crystal	space group	system	experimental value	functional	volume per atom [Å3/atom]
NaAsF4	Pmn2_1	-	-	GGA-PBEsol	12.1
TiMo4Al	C2/m	-	-	r2SCAN meta-GGA	15.6
beryllium calcium oxide (BeCaO2)	I-42d	-	-	r2SCAN meta-GGA	10.2
Pt-Ni compound Pt5Ni3	Cmmm	no spin	-	GGA-PBEsol	13.4
Mo-Fe-Co compound Mo2Fe3Co	P6_3/mmc	-	-	MACE-MPA-0 (machine-learned potential)	12.2
kawazulite (Bi2SeTe2)	-	-	-	DFT-LDA	30.9
Ir2CoMoTa2Si3	Amm2	-	-	MACE-MPA-0 (machine-learned potential)	14.0
barium strontium platinum telluride (BaSr3Pt4Te4)	C2/m	+1% uniaxial strain along [010]	-	HISS	26.9
YWN3	C2/c	at 2.5 GPa	-	GGA-PBEsol	14.1
Cl	Cmce	-	volume 27.89 Å³/atom (55 K, diffraction)	HSE06+D3	31.6
B2SbAs	Cm	+2% uniaxial strain along [100]	-	r²SCAN-L	16.1
BaHfSb2O8	C2/m	-	-	GGA-PBEsol	16.8